Calculated properties

We ran r²SCAN on a (100) slab of Pb4SnTe5 (lead tin telluride) in I4/mmm (slab thickness = 6.8 Å) and found that its surface energy is 0.47 J/m2.
We ran r2SCAN+rVV10 on Co_Cu in Au-Cu compound AuCu3 in P6_3/mmc (1/18 substitution) and found that its spin polarisation near the Fermi level is -6.86 % and its largest spin moment on one atom is 1.946 μB.
When Ga_Au⁰ (site 2 of 3) in La2Au4Ga3Sb (lanthanum gold gallium antimonide) in P-4m2 (30-atom cell, μ_i = μ_i(pure element)) is calculated with GGA-PBEsol, the formation energy is 0.05 eV.
We ran HSE12 on a two-dimensional (2D) nanosheet of Sb2SeTe2 in P2/m (2L) and found that its calculated band gap is 0.86 eV. In experiments on bulk Sb2SeTe2 (R-3m), the band gap is 0.34 eV (296 K, optical transmission).